{"formula": "Sb2Ga2STe5", "sg": "Cm", "xc": "PET-MAD-S 1.6 (machine-learned potential)", "remark": "doubtful: it includes the strain energy of another functional's geometry", "formation energy [eV per atom]": -0.21}
{"formula": "RbK2P", "sg": "Fm-3m", "case": "As_P, 1 in 8", "xc": "PBEsol+D3(BJ)", "substitution energy [eV]": -0.36}
{"formula": "Mg4Pd5Cu", "sg": "P4/mmm", "case": "Au_Pd (next to 4 Cu, 4 Mg and 6 Pd), 1 in 20", "xc": "vdW-DF2", "substitution energy [eV]": 0.30}
{"formula": "Sr2GaSbP (0 1 0) surface", "sg": "P21/m", "case": "6.6 Å film", "xc": "HSE", "remark": "doubtful: it includes the strain energy of another functional's geometry", "surface energy [J/m²]": 0.56}
{"formula": "BaSrCuGe", "sg": "R3m", "case": "(11-20) surface, 10.8 Å film", "xc": "GGA-PBEsol", "work function [eV]": 2.75}
{"formula": "HfGaAl", "sg": "P4/nmm", "case": "Sn_Ga, 1 in 8", "xc": "AM05", "density of states within about 0.4 eV of the Fermi level [states/eV per atom]": 0.422}
{"formula": "CsBi2F7 (1 0 0) surface", "sg": "Cmmm", "case": "10.9 Å film", "xc": "r2SCAN+SOC", "ionization potential [eV]": 6.67}
{"formula": "RbNbCl6 (11-20) surface", "sg": "R-3m", "case": "9.6 Å film", "xc": "HSE12s", "ionization potential [eV]": 8.48}
{"formula": "spinel Mg2VO4", "case": "Br_O, 1 in 16", "xc": "r²SCAN", "density of states within about 0.4 eV of the Fermi level [states/eV per atom]": 0.187, "spin polarisation near the Fermi level [%]": 99.97, "net spin moment of the cell [μB]": 5, "largest spin moment on one atom [μB]": 1.428}
{"formula": "Ba3InSe4Cl", "sg": "I4/mcm", "case": "V_Ba⁰ (9-fold site), 36-atom cell", "xc": "HSE", "remark": "doubtful", "net spin moment of the cell [μB]": 2}
{"formula": "Pd8Au3", "sg": "C2/m", "case": "Ag substituting for Au (next to 12 Pd), 1 in 9", "xc": "HSE", "remark": "doubtful: the cells may differ in a second way, such as a distortion that only some of them made, so their differences needn't come from the stated change", "density of states within about 0.4 eV of the Fermi level [states/eV per atom]": 0.916}
{"formula": "Cd3Zn2S5", "sg": "Cm", "case": "Ga_Cd (site 2 of 3), 1 in 9", "xc": "r²SCAN", "remark": "doubtful", "substitution energy [eV]": 1.00}
{"formula": "Fe4ZnGa", "sg": "C2/m", "xc": "r²SCAN", "net magnetic moment [μB per atom]": 1.61}
{"formula": "In2Ga6N7Sb", "sg": "Pm", "case": "C_N (site 5 of 7), 1 in 14", "xc": "SG4", "density of states within about 0.4 eV of the Fermi level [states/eV per atom]": 0.088}
{"formula": "Y4GeBiTe2", "sg": "P2/m", "xc": "GGA-PBEsol", "volume [Å³ per atom]": 28.0}
{"formula": "hexagonal cadmium sulfide", "case": "I_S, 1 in 24", "xc": "v2-sregTM", "calculated widest gap near the Fermi level [eV]": 1.345, "calculated gap between filled and empty levels [eV]": 0.000, "lab value": "undoped CdS (P63mc): band gap = 2.42 eV"}